{"formula": "NbErO4", "sg": "I-4m2", "case": "-1% equibiaxial strain in (001)", "xc": "DFT (PBEsol)", "ε_⊥ (normal to the (001) plane) [%]": 1.344}
{"formula": "Zn3CdO4", "sg": "Cm", "xc": "DFT (PBE)", "electron effective mass [m0]": 0.08}
{"formula": "Hf2WSiO8", "sg": "Imm2", "xc": "PET-OMat-S (machine-learned potential)", "lowest optical-branch frequency at the BZ center (negative for an imaginary mode) [cm-1]": -225.6}
{"formula": "AlInO3", "sg": "Cm", "xc": "DFT (PBEsol)", "cell volume per atom [Å^3/atom]": 11.1}
{"formula": "AlGaMn2", "sg": "Pmmm", "case": "ISPIN = 1", "xc": "DFT (PBE)", "cell volume per atom [Å^3/atom]": 12.5}
{"formula": "Cu2CaSrO4", "sg": "P4/mmm", "xc": "DFT (PBEsol)", "DOS within ~0.2 eV of E_F [states/eV per atom]": 0.179}
{"formula": "TaCu2KSe4", "sg": "Ama2", "case": "-2% equibiaxial strain in (010)", "xc": "DFT (PBEsol)", "cell volume per atom [Å^3/atom]": 24.2, "experiment": "unstrained TaCu2KSe4 (Ama2): volume 25.52 Å³/atom (diffraction)"}
{"formula": "Hg4Se3Te", "sg": "Cm", "xc": "DFT (LDA)", "density [g/cm3]": 8.215, "mean nearest-neighbour (NN) spacing [angstrom]": 2.650, "unit cell dimension b [angstrom]": 4.371, "lattice constant c [angstrom]": 7.549, "angle between the a and c axes of the conventional cell [deg]": 117.8, "average distance from the Hg site to its 4 nearest neighbors [angstrom]": 2.678}
{"formula": "LaYH6O6", "sg": "P-6", "case": "+2.4% biaxial strain in the (0001) plane", "xc": "DFT (PBE)", "hole conductivity effective mass (directional harmonic mean) [m0]": 1.065}
{"formula": "B2 AlNi", "sg": "Pm-3m", "xc": "PET-MAD-S 1.6 (machine-learned potential)", "cell volume per atom [Å^3/atom]": 11.7, "experiment": "volume 11.96 Å³/atom (diffraction)"}
{"formula": "Li2CoMnO4", "sg": "P2/c", "xc": "PBE+U", "unit-cell parameter a [angstrom]": 5.108, "unit cell dimension b [angstrom]": 5.957, "lattice constant c [angstrom]": 5.037, "angle between the a and c axes of the conventional cell [deg]": 109.1}
{"formula": "PdRuMn6N2", "sg": "P4/mmm", "case": "-0.75% equibiaxial strain in (001)", "xc": "DFT (PBEsol)", "remark": "doubtful", "net spin moment [μB per atom]": 1.14}